First-principles data

With PET-OMAD-S+D3(BJ) (machine-learned potential), we obtain for Al2GaSb3 in P3m1 ((10-10) in-plane biaxial strain of +0.8%) a minimum optical phonon frequency ω_min at the Γ point (imaginary modes negative) of 42.67 1/cm.

With HSE06@PBE, we obtain for BaAg2S2 in P-3m1 (+1.5% biaxial strain in the (10-10) plane) a theoretical electronic band gap of 1.90 eV.

With PBE, we obtain for L21 FeCo2Si a mean Fermi velocity ⟨vF⟩ of 2.859 10⁵ m/s and a largest atomic spin magnetic moment of 2.767 Bohr magnetons. Measurements on it find an ordered moment of 2.6 μB (L2_1 full Heusler, for Fe, 300 K, XMCD at L2).

With PBEsol, we obtain for MnKTlF4 in I4mm a V/N of 16.8 Å3/atom.